Computed values

formula	symmetry	system	method	remark	result	observed
demicheleite-(I) (bismuth thioiodide)	-	-	PBE+D3(BJ)	doubtful	hole mass (harmonic mean over directions) 0.649 m_e	-
AlN4Sc2Y	P1	P1 order with 58% unlike pairs	rev-vdW-DF2	-	hole mass (harmonic mean over directions) 0.598 m_e	-
cubic caesium lead bromide	-	+1.5% shear strain between [110] and [001]	DFT (PBEsol)	-	hole mass (harmonic mean over directions) 0.137 m_e; energy relative to the unstrained cell 0.109 meV/atom; shear stress 0.059 GPa	unstrained CsPbBr3 (Pnma): hole mass 0.24 m_e (single crystal, angle-resolved photoelectron spectroscopy)
Na2TaNbO6	R-3	-	DFT (PBEsol)	doubtful: two programs disagree under PBEsol	hole mass (harmonic mean over directions) 3.473 m_e	-
boron nitride (BN)	F-43m	at 3 GPa	DFT (PBE)	-	hole mass (harmonic mean over directions) 0.522 m_e	-
Cd7S5Se2	R3m	-1% uniaxial strain along [1-100]	DFT (PBEsol)	-	hole mass (harmonic mean over directions) 0.276 m_e; energy relative to the unstrained cell 0.458 meV/atom; uniaxial stress, positive in tension -0.474 GPa	-
SnGeSi2O8	Pm	-	TPSS	-	hole mass (harmonic mean over directions) 1.383 m_e	-
LiNbS3	R3c	-4.5% biaxial strain in the (0001) plane, other dimensions held	r2SCAN meta-GGA	-	hole mass (harmonic mean over directions) 0.603 m_e; energy relative to the unstrained cell 32.57 meV/atom; mean in-plane stress, positive in tension -6.584 GPa	-
ScAl3N4	Cm	on the lattice of GaAl3N4	DFT-LDA	doubtful	hole mass (harmonic mean over directions) 3.953 m_e	-
LiZnPSe4	I-4	on the lattice of LiZnPS4	BLYP	-	hole mass (harmonic mean over directions) 0.544 m_e	-
BIn3N6Y2	Cm	-	DFT (PBEsol)	-	hole mass (harmonic mean over directions) 1.139 m_e	-
LiAlO2	P41212	-	DFT (PBEsol)	-	hole mass (harmonic mean over directions) 2.507 m_e	-
Bi4IO4P	C2/m	+1% biaxial strain in the (010) plane	DFT (PBEsol)	doubtful: the gap is so narrow that the bands may be inverted	hole mass (harmonic mean over directions) 0.463 m_e	-
ordered MoSe0.25Te1.75	Pm	+3% biaxial strain in the (001) plane, other dimensions held	GLLB-SC	-	hole mass (harmonic mean over directions) 1.532 m_e	-
BeO2Zn	I-42d	-	mBJ	doubtful	hole mass (harmonic mean over directions) 2.056 m_e	-
Zn6S5Se	P3m1	-	DFT (PBE)	-	hole mass (harmonic mean over directions) 0.419 m_e	-